We ran DFT-LDA on ordered Cs0.5K0.5Cr2As2 (No. 12) and found that its DOS within ~0.2 eV of E_F is 0.342 states/eV per atom.

When TaAlBa2Se6 (No. 123) is calculated with r2SCAN meta-GGA, the DOS within ~0.2 eV of E_F is 0.170 states/eV per atom.

We ran DFT-LDA on InGaNSb (No. 160) and found that its E_f is -0.26 eV atom⁻¹.

When RbGeI3 (Pm-3m) is calculated with WC, the calculated bandgap is 0.42 eV.

When VNbTi2O8 (No. 35) (+3.6% [010] uniaxial strain) is calculated with DFT (PBE), the a is 6.581 angstrom, the unit-cell parameter b is 6.883 angstrom, the c is 5.956 angstrom, the density is 4.525 g/cm³, the average nearest-neighbor distance ⟨d_NN⟩ is 1.919 angstrom and the minimum first-shell distance around O is 1.868 angstrom.

When InBAs2 (P-4m2) (+4.5% biaxial strain in the (001) plane) is calculated with DFT (PBE), the strain along the (001) plane normal is -3.282 %.

We ran MS2 on rutile-type FeF2 (+2% [100] uniaxial strain) and found that its highest spin magnetic moment among all atomic sites is 3.558 μB. In experiments on unstrained FeF2 (P42/mnm), the ordered moment is 4.05 μB (for Fe, at a low temperature).

When a two-dimensional (2D) nanosheet of Re2TaS5Se (uniaxial strain of +2.4% in the sheet plane, transverse to the shortest primitive vector) is calculated with DFT (PBEsol), the calculated bandgap is 0.00 eV.

When a sheet of TiOCl is calculated with r2SCAN meta-GGA, the workfunction is 5.14 eV.

We ran HSE06@PBE on a sheet of SnBiSbTe4 (+1.5% biaxial strain in its plane) (remark: doubtful: the step to a band edge, which was taken from another method's bands, may not hold here) and found that its calculated bandgap is 0.88 eV.

We ran PBE+U on Ni2LuF8 (No. 121) and found that its highest spin magnetic moment among all atomic sites is 1.970 μB.

When PbCuF6 (No. 2) is calculated with MACE-MPA-0+D3(BJ) (machine-learned potential), the V/N is 14.3 Å³ per atom.

When Mo5Ta (No. 65) (-1% (001) biaxial strain) is calculated with MACE-MPA-0 (machine-learned potential), the elastic strain energy is 6.055 meV atom⁻¹ and the mean biaxial stress (tension positive) is -6.106 GPa.

We ran DFT (PBEsol) on WTi (No. 65) (-1.5% [010] uniaxial strain) and found that its V/N is 15.6 Å³ per atom.

When Cu3In2YO6 (No. 12) (+2.4% strain along [001], no Poisson relaxation) is calculated with DFT (PBEsol), the elastic strain energy is 6.547 meV atom⁻¹ and the tension-positive uniaxial stress is 6.418 GPa.

We ran RPBE on HfN (No. 194) (NiAs-type input structure) and found that its DOS within ~0.2 eV of E_F is 0.366 states/eV per atom and its mean carrier speed at the Fermi energy is 5.050 10⁵ m/s.